According to HSE03, orthorhombic V₂NbHfC₄ (space group Cmmm, No. 65) has a mean density of states in a window of roughly ±0.2 eV centred on E_F of 0.428 states/eV per atom.
As measured, BP (F-43m) has a volume of 11.68 Å³/atom (diffraction). According to BLYP, zinc-blende BP has an average volume per atom of 12.2 Å³ per atom.
At the LDA level, monoclinic In₃AlGaBAs₆ (space group Cm, No. 8) (remark: doubtful: it includes the strain energy of another functional's geometry) shows a ΔH_f of -0.12 eV/atom.
At the r2SCAN+D4 level, CsRbTlInO4 (space group P2/m) shows a maximum phonon frequency at Γ (simulation cell) of 475.1 cm-1.
At the PBEsol level, trigonal AlIn₂P₂As (space group P3m1, No. 156) shows a ΔH_f of -0.29 eV/atom.
According to HSE06, monoclinic Zr₂HfGeO₈ (space group P2/m, No. 10) has a Zr-site bond length averaged over the 6 nearest neighbours of 2.088 Å.
At the MACE-MPA-0 (machine-learned potential) level, orthorhombic Ga₃AlPd₄Y₂ (space group Amm2, No. 38) shows a K_0 of 82 GPa.
According to HSE06, orthorhombic AlGaLiSc (space group Pmmm, No. 47) (remark: without LO-TO splitting) has an ω_max(Γ) of 404 cm-1.
According to PBEsol+DMFT, orthorhombic WTi₂Ta₃ (space group Cmmm, No. 65) has a largest local d moment surviving at long times in the paramagnet of 0.192 Bohr magnetons, a maximum short-time (τ = 0) d-shell moment of 1.628 Bohr magnetons and a ratio of the quasiparticle effective mass to the band mass of 1.096.
According to HSE06+D3(BJ), monoclinic Sb₂SSeTe (space group P2₁/m, No. 11) (+3% equibiaxial strain in (010)) has a calculated band-gap energy of 0.38 eV.
According to PET-OMat-S (machine-learned potential), tetragonal IrMo₂Si₃ (space group P4/mmm, No. 123) (+3% equibiaxial strain in (110)) has an average volume per atom of 14.1 Å³ per atom.
At the PBEsol level, monoclinic PbSrO₃ (space group C2/m, No. 12) (remark: without LO-TO splitting) shows an ω_max(Γ) of 585 cm-1.
According to LDA, monoclinic Ga₂AlCu₃S₆ (space group C2/m, No. 12) has a calculated band-gap energy of 0.60 eV.
In experiments on InAlP2 (alloy, F-43m), the refractive index is 2.9251 (film, at 1735.21 nm, spectroscopic ellipsometry at 1.735 µm). According to r2SCAN, InAlP2 (space group R3m) (+1% biaxial strain in the (11-20) plane) has a lowest zone-center optical phonon frequency (negative if imaginary) of 50.00 cm-1, a ⟨ε_∞⟩ of 8.374 and a long-wavelength index of refraction (isotropic average) of 2.894.
According to PBEsol, tetragonal Al₅CuMo₂ (space group P4/mmm, No. 123) has an average volume per atom of 14.4 Å³ per atom.
At the SG4 level, Zr2Cu2GaAl (space group P-6m2) shows a calculated band-gap energy of 0.00 eV.